First-principles data

trigonal ordered Cd$_{0.5}$Zn$_{0.5}$O (P3m1); PET-OMat-S (machine-learned potential); volume per atom: 14.6 Å³/atom
Li2FeP2S6 (P312), +1% biaxial strain in the (0001) plane; PBEsol; maximum site-projected spin moment: 3.231 μ_B; E$_{strained}$ − E$_{unstrained}$: 1.387 meV atom⁻¹; mean in-plane stress σ$_∥$ (positive = tensile): 1.322 GPa
cubic ordered Si$_{0.5}$Sn$_{0.5}$ (F$\bar{4}$3m); PBEsol; ΔH$_f$: 0.14 eV atom⁻¹
RuNi (R-3m); LDA; volume per atom: 11.8 Å³/atom
rhombohedral ordered In$_{1.5}$Al$_{0.5}$O$_3$ (R3), -3.6% biaxial strain in the (0001) plane; PBE+D3(BJ); theoretical min. direct gap: 1.791 eV
ordered W$_{0.5}$Mo$_{0.5}$Se$_2$, 2D sheet, -1.6% biaxial strain in its plane; HSE06@PBE; conduction band minimum below the vacuum level: 3.29 eV
rock-salt NiO, +2.4% biaxial strain in the (001) plane, other dimensions held; PBE+U (remark: not the ground state; doubtful); maximum site-projected spin moment: 1.816 μ_B [experimental value: unstrained NiO (Fm-3m): ordered moment = 1.81 μB (for Ni, neutron diffraction)]
NiCu4Al2 (R3m); EAM (force field) (remark: doubtful: it relaxed to a cell whose proportions differ from the given one's by over 8%); incompressibility: 79 GPa
B3N2P (C2/m); r2SCAN+rVV10; theoretical bandgap energy: 0.40 eV
tetragonal LiInO$_2$, +1.2% biaxial strain in the (001) plane; RPBE (remark: doubtful); reciprocal of the direction-averaged inverse hole effective mass: 1.843 mₑ
trigonal NbMoN$_2$ (P3m1); AM05; volume per atom: 10.2 Å³/atom
Ga2AlN3 (Imm2); LAK; reciprocal of the direction-averaged inverse hole effective mass: 0.531 mₑ
monoclinic ordered In$_{0.5}$Al$_{0.125}$Ga$_{0.375}$P$_{0.75}$As$_{0.25}$ (Pm), -1.6% biaxial strain in the (001) plane; PBEsol; theoretical bandgap energy: 0.21 eV
trigonal MgGeN$_2$ (P3m1), +3% biaxial strain in the (0001) plane, other dimensions held; PBEsol; average distance from each atom to its closest neighbor: 1.904 angstrom; shortest bond length from Ge to its first coordination sphere: 1.772 angstrom; first-shell Ge bond distance (max.): 1.772 angstrom
hexagonal WSTe (P$\bar{6}$m2), +3.6% uniaxial strain along [11-20], other dimensions held; MACE-MPA-0+D3(BJ) (machine-learned potential); E$_{strained}$ − E$_{unstrained}$: 12.04 meV atom⁻¹; longitudinal stress in uniaxial tension (+) or compression (−): 4.944 GPa
monoclinic Mg$_4$CdZnO$_6$ (P2/m), at 8 GPa; HSE06@PBE; theoretical bandgap energy: 4.37 eV
Mg4WSiO8 (P3m1); TPSS (remark: doubtful: it includes the strain energy of another functional's geometry); ΔH$_f$: -2.37 eV atom⁻¹
TiMn2 (P63/mmc), +3% uniaxial strain along [1-100], other dimensions held; rSCAN; DOS near E$_F$ (about ±0.4 eV): 1.227 states/eV per atom
tetragonal V$_5$Ge$_3$ (I4/mcm); PET-OMat-S (machine-learned potential); volume per atom: 13.9 Å³/atom [experimental value: V5Ge3 (P63/mcm): volume = 14.23 Å³/atom (diffraction)]
monoclinic In$_2$GeSiO$_7$ (Cm), +2.4% biaxial strain in the (001) plane; PBEsol (remark: doubtful); reciprocal of the direction-averaged inverse hole effective mass: 1.495 mₑ
SnTiO2Te (Pmm2); r2SCAN; DOS near E$_F$ (about ±0.2 eV): 0.066 states/eV per atom
TiYTa2O8 (C2); PBE0+D3(BJ); maximum site-projected spin moment: 0.761 μ_B
trigonal Ga$_2$ScBN$_4$ (P3m1); rev-vdW-DF2; ρ$_{calc}$: 5.195 g/cm^3; average distance from each atom to its closest neighbor: 1.810 angstrom; lattice parameter a: 3.045 angstrom; c lattice constant: 10.00 angstrom; average distance from the Sc site to its 3 nearest neighbors: 2.044 angstrom
rhombohedral InAlO$_3$ (R3m), -1% biaxial strain in the (11-20) plane; r2SCAN+rVV10 (remark: doubtful); reciprocal of the direction-averaged inverse hole effective mass: 1.494 mₑ
rutile SnO2 (P42/mnm), +1% biaxial strain in the (001) plane; PET-MAD-S 1.6 (machine-learned potential) (remark: without LO-TO splitting); highest Γ-point phonon frequency: 742 cm-1 [experimental value: unstrained SnO2 (rutile, P42/mnm): highest zone-centre phonon = 779.2 cm⁻¹ (powder, Raman)]
Zn2SnGeO6 (R3), +2% biaxial strain in the (0001) plane; rigid-ion Morse (force field); E$_{strained}$ − E$_{unstrained}$: 9.727 meV atom⁻¹; mean in-plane stress σ$_∥$ (positive = tensile): 7.426 GPa
monoclinic ordered Mg$_{0.4}$Zn$_{0.6}$O (Cm), +1.2% biaxial strain in the (001) plane; r2SCAN; E$_{strained}$ − E$_{unstrained}$: 1.529 meV atom⁻¹; mean in-plane stress σ$_∥$ (positive = tensile): 1.745 GPa
tetragonal TiHfCN (P4/mmm); PBE (remark: without LO-TO splitting); highest Γ-point phonon frequency: 610 cm-1
monoclinic ordered Sn$_{0.1}$Si$_{0.4}$Ge$_{0.5}$ (Cm), -3% uniaxial strain along [001]; r2SCAN; E$_{strained}$ − E$_{unstrained}$: 10.81 meV atom⁻¹; longitudinal stress in uniaxial tension (+) or compression (−): -4.993 GPa
tetragonal La$_2$Mn$_2$O$_3$Se$_2$ (I4/mmm), spins ferromagnetic; revTPSS; DOS near E$_F$ (about ±0.2 eV): 0.127 states/eV per atom; near-E$_F$ spin polarization: 35.37 %; maximum site-projected spin moment: 4.299 μ_B [experimental value: La2Mn2O3Se2 (I4/mmm): ordered moment = 4.15 μB (for Mn, at 6 K, by neutron powder diffraction)]
orthorhombic Hf$_2$WTaO$_8$ (Cmmm), -3% biaxial strain in the (001) plane, other dimensions held; LDA; average distance from each atom to its closest neighbor: 1.977 angstrom; shortest bond length from Ta to its first coordination sphere: 1.948 angstrom; first-shell Ta bond distance (max.): 2.009 angstrom
B2 NiZn, on the lattice of NiMn; LDA; magnetic moment per atom: 0.00 μB per atom